PBEsol predicts that the (110) surface plane of Al₂Co₃Mg (P4/mmm) (8.1 Å film) has a magnetic moment of 0.3 μB per atom.
HSE06 gives Fe-site Re (Re(Fe)) in CuAl2-type FeSn₂ (1 in 8) (remark: not the ground state) a density of states within about 0.4 eV of the Fermi level of 0.317 states/eV per atom, a spin polarisation near the Fermi level of 5.89 %, a net spin moment of the cell of 18.2 μB and a largest spin moment on one atom of 3.045 μB.
r2SCAN predicts that the (11-20) surface of Sc2ZrO (P63/mmc) (4.7 Å film) has a mean distance to the nearest neighbour of 2.318 Å, a distance between the film's outermost nuclei of 3.161 Å and a shortest distance between two atoms of 2.037 Å.
r2SCAN predicts that Sc₂Te₃ (R-3c) has a volume of 31 Å³ per atom. When Sc2Te3 (Fddd) is measured, the volume is 29.41 Å³/atom (298 K, diffraction).